Simulation summary

r2SCAN meta-GGA gives Zr2CrFeGe2 (P21/m) a computed band gap of 0.0 eV.
r2SCAN meta-GGA gives GaAlTe<sub>2</sub> (I4/mcm) a formation energy per atom of -0.3 eV per atom.
HSE06 hybrid DFT gives Ag<sub>3</sub>Te<sub>4</sub>Cl (R3m) a computed band gap of 1.1 eV.
r2SCAN meta-GGA gives ZrRu3B2 (P6/mmm) an average volume per atom of 13 Å³/atom.
r2SCAN meta-GGA predicts that YCuS<sub>2</sub> (Pnma) has an average volume per atom of 21 Å³/atom. In the lab, it shows a volume of 21.06 Å³/atom (diffraction).
r2SCAN meta-GGA predicts that YbMnB<sub>4</sub> (Cmmm) has a theoretical density of 8.00 g/cm3, a formation energy with respect to competing phases of -81 meV atom⁻¹, an E<sub>coh</sub> per atom of 5.61 eV per atom and a total DOS at the Fermi energy of 0.14 per eV per atom.
DFT (PBE) predicts that YTi2Ga4 (I4/mmm) has a theoretical density of 6.14 g/cm3, a formation energy with respect to competing phases of 9 meV atom⁻¹, an E<sub>coh</sub> per atom of 4.15 eV per atom and a total DOS at the Fermi energy of 0.77 per eV per atom.
r2SCAN+U gives Na<sub>11</sub>Ni<sub>4</sub>Te<sub>3</sub>O<sub>19</sub> (P1) a formation energy per atom of -1.6 eV per atom.